DFT results

Measurements on AlGa2N3 (alloy, P63mc) find a band gap of 4.09 eV (film, photoluminescence peak). r²SCAN predicts that AlGa2N3 in I-4m2 (-0.75% biaxial strain in the (110) plane) has a calculated band gap of 2.93 eV.

HSE12s gives AlRu3NbTi in Amm2 a calculated band gap of 0.00 eV.